Calculations on ordered Sr$_{0.5}$Ca$_{0.5}$S [R-3m, #166] (+3% biaxial strain in the (10-10) plane, other dimensions held) with DD-RSH-CAM yield a calculated E$_g$ (direct) of 4.842 eV.
With HISS, we obtain for VAg$_3$Te$_4$ [P-43m, #215] (+1% biaxial strain in the (110) plane) a calculated E$_g$ (direct) of 1.560 eV, an elastic strain energy of 0.613 meV/atom and an avg. in-plane stress (+ = tension) of 0.279 GPa.
Calculations on CdPb$_4$S$_3$Se$_2$ [I4mm, #107] (+0.75% biaxial strain in the (110) plane) with GGA-PBEsol (remark: doubtful: the gap is so narrow that the bands may be crossed or inverted) yield a calculated E$_g$ (direct) of 0.434 eV.
Calculations on MgSr$_2$BaTe$_4$ [P2/m, #10] with PBEsol+D3(BJ) yield a calculated E$_g$ (direct) of 1.249 eV.
Calculations on RbAlPH [P63mc] (+1.5% biaxial strain in the (0001) plane) with GGA-PBEsol yield a calculated E$_g$ (direct) of 2.475 eV.
With TASK, we obtain for AuLaO$_2$ [R-3m, #166] (+1.5% biaxial strain in the (0001) plane) a calculated E$_g$ (direct) of 3.707 eV.
Calculations on Ge3Si7 [Imm2] (+0.5% uniaxial strain along [010]) with r2SCAN+rVV10 yield a calculated E$_g$ (direct) of 0.547 eV.
Calculations on ordered Sc$_{0.125}$Al$_{0.875}$N [P3m1, #156] with HSE06 yield a calculated E$_g$ (direct) of 4.291 eV.
With r²SCAN, we obtain for ordered Mg$_{0.8}$Zn$_{0.2}$S [I-4m2, #119] a calculated E$_g$ (direct) of 3.651 eV.
Calculations on BTe [R3m, #160] with DD-r2SCANH yield a calculated E$_g$ (direct) of 3.312 eV.
Calculations on ThLi$_2$Rb$_2$O$_4$ [C2/m, #12] (+2.25% biaxial strain in the (010) plane, other dimensions held) with HSE06 yield a calculated E$_g$ (direct) of 4.833 eV.
With r²SCAN, we obtain for cesium hexachloroantimonate(V) [R-3, #148] (-1.2% biaxial strain in the (0001) plane) a calculated E$_g$ (direct) of 2.591 eV.
Calculations on Au$_2$Cs$_3$I [Immm, #71] (on the lattice of Cs3Au2Br) with HSE06 yield a calculated E$_g$ (direct) of 3.300 eV.
With HISS+SOC, we obtain for BaZnOTe [P3m1] a calculated E$_g$ (direct) of 2.992 eV, a G$_H$ of 21.49 GPa, a polycrystalline Young's modulus (Hill) of 56.19 GPa, a stiffness matrix element C11 of 95.06 GPa, a stiffness matrix element C12 of 42.89 GPa and a stiffness matrix element C13 of 29.21 GPa.
Calculations on HHgOF [Pnma, #62] with HSE06 yield a calculated E$_g$ (direct) of 1.929 eV.
With PBEsol+D3(BJ), we obtain for BiNa$_2$KBr$_6$ [R3, #146] a calculated E$_g$ (direct) of 3.627 eV.
Measurements on unstrained ZnSe (F-43m) find a band gap of 2.58 eV (298 K). Calculations on zinc(II) selenide (+3% uniaxial strain along [111]) with GAM yield a calculated E$_g$ (direct) of 1.029 eV.
When LaNbO4 (C2/c) is measured, the optical gap is 4.35 eV (from a fit that allows for excitons, at an unstated temperature, by diffuse reflectance, on a powder). Calculations on fergusonite lanthanum niobate (+2.4% biaxial strain in the (001) plane) with DD-PBE0 yield a calculated E$_g$ (direct) of 6.418 eV.
Calculations on Cd$_3$SSe$_2$ [Cmc2$_1$, #36] with HSE06 yield a calculated E$_g$ (direct) of 1.854 eV.
Experimentally, BeO (P63mc) at ambient pressure has a band gap of 10.6 eV. Calculations on BeO [P63/m] (at 3 GPa) with LDA yield a calculated E$_g$ (direct) of 6.506 eV.
With DD-r2SCANH, we obtain for HfSnO4 [Cmmm] (-0.5% biaxial strain in the (001) plane) a calculated E$_g$ (direct) of 5.097 eV.
With optB86b-vdW, we obtain for Al$_6$BAs$_7$ [R3m, #160] a calculated E$_g$ (direct) of 0.397 eV.
Experiment gives unstrained SnCdLi2S4 (Pmn21) an optical gap of 3.26 eV (diffuse-reflectance spectroscopy). Calculations on SnCdLi$_2$S$_4$ [I-42m, #121] (-3% biaxial strain in the (001) plane) with HSE06 yield a calculated E$_g$ (direct) of 3.057 eV.
With DD-r2SCANH+SOC, we obtain for ordered Rb$_{0.5}$Li$_{0.5}$Cl [P4/nmm, #129] (+1.6% uniaxial strain along [001]) a calculated E$_g$ (direct) of 8.656 eV.
Measurements on BaMoO4 (scheelite, I41/a) find an optical gap of 4.5 eV (powder, ball-milled 5 h at 500 rpm, crystallite size 24 nm, UV-Vis absorption). Calculations on barium molybdate [Cmcm, #63] with GW (G0W0 from PBEsol) yield a calculated E$_g$ (direct) of 6.511 eV.
Calculations on ullmannite-type BiIrSe (on the lattice of IrBiS) with TASK yield a calculated E$_g$ (direct) of 1.500 eV.
As measured, unstrained CaO (NaCl structure, Fm-3m) has a smallest direct gap of 6.88 eV (2 K, at X). Calculations on quicklime (-1% biaxial strain in the (111) plane) with LDA (VWN) yield a calculated E$_g$ (direct) of 3.825 eV.
With r²SCAN, we obtain for InGa2AlAs4 [Cm] a calculated E$_g$ (direct) of 0.960 eV.
With B3LYP, we obtain for SrCaSn3O8 [Cm] a calculated E$_g$ (direct) of 4.791 eV.
Calculations on SnInAgS$_4$ [I-4, #82] with LDA yield a calculated E$_g$ (direct) of 0.920 eV.
With LDA, we obtain for TiHfPb$_2$O$_6$ [R3, #146] a calculated E$_g$ (direct) of 2.733 eV.
Calculations on AlGaMgO$_4$ [R3m, #160] with GW (G0W0 from r2SCAN) yield a calculated E$_g$ (direct) of 5.500 eV.